DFT results

crystal  symmetry  system  observed  theory  result
monoclinic Ag15Pt19Zn2  Cm  middle dopant–dopant configuration  -  r²SCAN  unit-cell parameter a 9.321 Å; cell length b 8.369 Å; cell length c 14.87 Å; shortest Zn–Zn distance 3.764 Å
SiO2  C2/m  Fe substituting for Si (site 1 of 3), 1 in 12  -  HSE06  unit-cell parameter a 10.34 Å; cell length b 15.16 Å; cell length c 9.056 Å; average distance from the impurity site to the 4 nearest atoms 1.760 Å; relative change in volume per atom 0.218 %
rhombohedral FeRuCrGe  R3m  Ga_Ge, site fraction 1/8  -  PBEsol  unit-cell parameter a 4.100 Å; cell length c 10.03 Å; average distance from the impurity site to the 8 nearest atoms 2.529 Å; relative change in volume per atom -0.086 %
monoclinic TiZrTe4  P2/m  -  c = 6.55 Å (X-ray diffraction, on the paper's own axes)  r2SCAN+D3(BJ)  unit-cell parameter a 6.607 Å; cell length b 3.886 Å; cell length c 6.737 Å
orthorhombic IrRu3  Imm2  -  -  r²SCAN  unit-cell parameter a 2.717 Å; cell length b 8.589 Å; cell length c 4.705 Å; mass density 14.98 g cm⁻³; average nearest-neighbour interatomic distance 2.656 Å; shortest interatomic distance 2.655 Å
monoclinic Al2B5N7  C2  P_N (site 1 of 4), 7.14% P doping  -  HSE06  unit-cell parameter a 8.735 Å; cell length b 3.910 Å; cell length c 6.108 Å; average distance from the impurity site to the 4 nearest atoms 1.862 Å; relative change in volume per atom 5.481 %
tetragonal Cu3AsSe4  I-42m  -  a = 5.57, c = 10.957 Å (tetragonal, sphalerite-like)  r²SCAN  unit-cell parameter a 5.565 Å; cell length c 11.06 Å
orthorhombic lead(IV) oxide  Pnma  Nb_Pb, 12.5% Nb doping  -  r²SCAN  unit-cell parameter a 7.981 Å; cell length b 3.572 Å; cell length c 5.663 Å; average distance from the impurity site to the 7 nearest atoms 2.106 Å; relative change in volume per atom 0.257 %
monoclinic Al2In2AsSb3  Cm  -  -  r²SCAN  unit-cell parameter a 7.641 Å; cell length b 4.413 Å; cell length c 29.09 Å
PtNi5Ga2  I4/mmm  Cu substituting for Pt, 1 in 4  -  r²SCAN  unit-cell parameter a 5.097 Å; cell length c 7.203 Å; average distance from the impurity site to the 12 nearest atoms 2.508 Å; relative change in volume per atom -1.434 %
rhombohedral Hf3Sc5N8  R-3m  F_N (next to 2 Hf and 4 Sc), site fraction 1/16  -  r²SCAN  unit-cell parameter a 6.383 Å; cell length c 15.63 Å; average distance from the impurity site to the 6 nearest atoms 2.369 Å; relative change in volume per atom 0.627 %
monoclinic titanium triselenide  P21/m  Te_Se (site 3 of 3), site fraction 1/24  -  r2SCAN+D3(BJ)  unit-cell parameter a 5.337 Å; cell length b 3.556 Å; cell length c 9.272 Å; average distance from the impurity site to the 4 nearest atoms 2.820 Å; relative change in volume per atom 1.148 %